BSb in F-43m, carriers: electrons by PBEsol, with HSE06's band energies -> valley factor of the electrons 10.1
H$_{2}$Mo$_{2}$N in Fdd2 by r2SCAN meta-GGA -> energy of formation 0.0 eV per atom
HfN$_{4}$O$_{8}$Ta$_{4}$Ti in P2$_{1}$ by r2SCAN with the gap of HSE06, with independent particles -> film's extinction coefficient k at 532 nm 0.00, film's refractive index n at 532 nm 2.68
MgZn4InAlO8 in R3m, (01-12) surface by r2SCAN meta-GGA -> surface energy 1.4 J/m²
Ba$_{3}$MgS$_{3}$Te$_{2}$ in P6$_{3}$/m, (10$\bar{1}$1)-oriented surface by r2SCAN+rVV10 (remark: perhaps lowered by a distortion) -> surface energy 0.4 J/m²
HoMg$_{2}$S$_{3}$ in P$\bar{3}$m1, (10$\bar{1}$1)-oriented surface by r2SCAN+rVV10 -> surface energy 0.9 J/m²
cubic CsGaGe28P4 in F-43m by HSE06 hybrid DFT -> computed band gap 0.9 eV
IrO$_{6}$Os$_{2}$ in P4$_{2}$/mnm by GGA-PBEsol -> bulk modulus 305 GPa
disilicon carbide in Pna2$_{1}$ by HSE06 hybrid DFT -> computed band gap 0.0 eV
Ga4OSe4 in P2/m by Meep, on r2SCAN with the gap of HSE06 -> wire-grid extinction ratio at 248 nm 36.0 dB, wire-grid transmittance at 248 nm 39 %
D022 tantalum trialuminide by r2SCAN meta-GGA -> volume 16 Å³ per atom [observed: volume = 15.75 Å³/atom (293 K, diffraction)]
LiVS2 in C2/m by r2SCAN+rVV10 -> volume 16 Å³ per atom [observed: LiVS2 (P-3m1): volume = 15.19 Å³/atom (diffraction)]